DFT results

When Ba3ZnO4 (#167) is calculated with HSE06 hybrid DFT (remark: without LO-TO splitting), the top optical phonon is 582 cm-1.
We ran r²SCANh on Ba2In2O5 (#46) (remark: without LO-TO splitting) and found that its top optical phonon is 657 cm-1.
We ran r2SCAN meta-GGA on pyrochlore Tb2Sn2O7 (remark: without LO-TO splitting) and found that its top optical phonon is 744 cm-1.
We ran r²SCANh on NaMg3(HAsO4)2(AsO4) (C2/c) (remark: without LO-TO splitting) and found that its top optical phonon is 2157 cm-1.
Experimentally, GeO2 (P3121) has a highest zone-centre phonon of 960 cm⁻¹ (Raman). We ran HSE06 hybrid DFT on hexagonal GeO2 (remark: without LO-TO splitting) and found that its top optical phonon is 971 cm-1.
We ran r²SCANh on orthorhombic SrZrO3 (#62) (remark: without LO-TO splitting) and found that its top optical phonon is 800 cm-1.
We ran r²SCAN+U on Zn2Fe3CrO8 (R-3m) (remark: without LO-TO splitting) and found that its top optical phonon is 670 cm-1.
We ran r2SCAN meta-GGA on Lu2O2S (P-3m1) (remark: without LO-TO splitting) and found that its top optical phonon is 486 cm-1.
We ran r2SCAN meta-GGA on stannite-type CuZn2InS4 (remark: without LO-TO splitting) and found that its top optical phonon is 337 cm-1.
As measured, Li2O2 (P63/mmc) has a highest zone-centre phonon of 790 cm⁻¹ (powder, Raman). We ran PBE0 on hexagonal Li2O2 (remark: without LO-TO splitting) and found that its top optical phonon is 909 cm-1.
When Ca3MoO6 (#14) is calculated with HSE06 hybrid DFT (remark: without LO-TO splitting), the top optical phonon is 804 cm-1.
When Zr3TiO8 (#1) is calculated with r²SCANh (remark: without LO-TO splitting), the top optical phonon is 783 cm-1.
We ran HSE06 hybrid DFT on BaCaTi2O6 (#107) (remark: without LO-TO splitting) and found that its top optical phonon is 845 cm-1.
We ran HSEsol on Ag2Al2Te3Se (#5) (remark: without LO-TO splitting) and found that its top optical phonon is 348 cm-1.
When Tl2SnO3 (#62) is calculated with r²SCANh (remark: without LO-TO splitting), the top optical phonon is 595 cm-1.
When Tb4O4S3 (#38) is calculated with r²SCANh (remark: without LO-TO splitting), the top optical phonon is 569 cm-1.
When CdZn2S3 (#43) is calculated with r²SCANh (remark: without LO-TO splitting), the top optical phonon is 335 cm-1.
We ran HSE06 hybrid DFT on CaY2Te4 (C2/m) (remark: without LO-TO splitting) and found that its top optical phonon is 201 cm-1.
We ran r2SCAN meta-GGA on Ba2Ti3O8 (#100) (remark: without LO-TO splitting) and found that its top optical phonon is 911 cm-1.
When Ba2YF7 (#15) is calculated with r²SCAN0 (remark: without LO-TO splitting), the top optical phonon is 424 cm-1.
We ran r2SCAN meta-GGA on Pb2Ti3O8 (Cm) (remark: without LO-TO splitting) and found that its top optical phonon is 697 cm-1.
When Sr3Si9B36C (#160) is calculated with r2SCAN meta-GGA (remark: without LO-TO splitting), the top optical phonon is 1025 cm-1.
We ran r²SCAN+U on MgNiSiO4 (Pnma) (remark: without LO-TO splitting) and found that its top optical phonon is 981 cm-1.
We ran HSE06 hybrid DFT on Mg2Ge3O8 (#12) (remark: without LO-TO splitting) and found that its top optical phonon is 776 cm-1.
When Na2CoV2O7 (P-421m) is calculated with r²SCAN+U (remark: without LO-TO splitting), the top optical phonon is 932 cm-1.
When wurtz-stannite Li2CdSnS4 is calculated with r²SCAN+rVV10 (remark: without LO-TO splitting), the top optical phonon is 407 cm-1.
We ran r²SCANh on AgNO3 (R3m) (remark: without LO-TO splitting) and found that its top optical phonon is 1372 cm-1.
We ran r2SCAN meta-GGA on Ca3AlN3 (#14) (remark: without LO-TO splitting) and found that its top optical phonon is 705 cm-1.
When KSnAs (#186) is calculated with r2SCAN meta-GGA (remark: without LO-TO splitting), the top optical phonon is 220 cm-1.
When Cd2Zn2Te3Se (#5) is calculated with HSEsol (remark: without LO-TO splitting), the top optical phonon is 205 cm-1.
In experiments on SrO (Fm-3m), the highest zone-centre phonon is 227 cm⁻¹ (infrared dielectric response). When rock-salt SrO is calculated with r²SCANh (remark: without LO-TO splitting), the top optical phonon is 218 cm-1.
We ran r²SCANh on SrZr5O11 (#14) (remark: without LO-TO splitting) and found that its top optical phonon is 807 cm-1.